Computed values

We ran DFT (PBEsol) on ZrSiO4 (Cmmm) and found that its volume is 10.3 Å³/atom. In the lab, ZrSiO4 (I41/amd) shows a volume of 10.99 Å³/atom (diffraction).